[r2SCAN] HoRh4Si2 (Pnma, #62), (110)-oriented surface: surface formation energy = 2.00 J/m2
[r2SCAN] YMgO (Cmce, #64): elongation of the Wulff shape = 1.02, equilibrium morphology flatness = 1.16, weighted surface energy of the Wulff shape = 0.84 J/m2, formation energy of a 5 nm nanoparticle = -1.981 eV per atom
[r2SCAN] Cu2GaAlO4 (P-3m1, #164): incompressibility = 181 GPa
[r2SCAN] CsCl-type IrGa (Pm-3m, #221): formation enthalpy = -0.42 eV per atom [experiment: formation enthalpy = -86.6 kJ/mol (298 K, direct synthesis calorimetry)]
[r2SCAN] Fe6Co (R-3m, #166), (10-17)-oriented surface: work function φ = 4.89 eV
[r2SCAN+rVV10, averaged at 300 K] potassium aluminum molybdate (P-3m1, #164): average hole effective mass = 2.93 m_e
[r2SCAN, against HSE06's band edges] Bi3ScO6 (R-3, #148), substitutional Pb on the Bi site: donor level below the CBM = 2.42 eV, depth of the defect's deepest level from the nearer band edge = 1.04 eV, dopant acceptor ionization energy EA − EV = 1.04 eV
[r2SCAN] NbMo (Fd-3m), (331) surface: work function φ = 4.01 eV
[r2SCAN+U ΔSCF, scaled to measurement] RbGdHgS3 (Cmcm, #63): estimated energy of the first Ce³⁺ 4f–5d absorption band = 2.75 eV
[r2SCAN+rVV10] GdRh3B (Pm-3m): formation enthalpy = -0.79 eV per atom
[r2SCAN+rVV10] Sc3PdAl3Si2 (P-62m, #189): ρ_calc = 4.12 g/cm^3, E_hull (compound itself excluded from the hull) = -49 meV per atom, atomization energy per atom = 5.05 eV per atom, D(EF) = 0.39 per eV per atom
[r2SCAN, against HSE06's band edges] baddeleyite (zirconium oxide), substitutional N on the O site: classical energy barrier to non-radiative capture at the defect = 1.20 eV, acceptor-related emission peak energy = 2.18 eV
[PBEsol] LaPtGe (I41md, #109), (112)-oriented surface: surface formation energy = 1.05 J/m2
[r2SCAN] Cu8GaAl7O16 (R-3m, #166), (01-12)-oriented surface: surface formation energy = 1.05 J/m2
[r2SCAN] Y2Si3 (P-1, #2): formation enthalpy = -0.70 eV per atom
[r2SCAN+rVV10] K4MgCl6 (R-3c): net magnetic moment μ = 0.00 μ_B/atom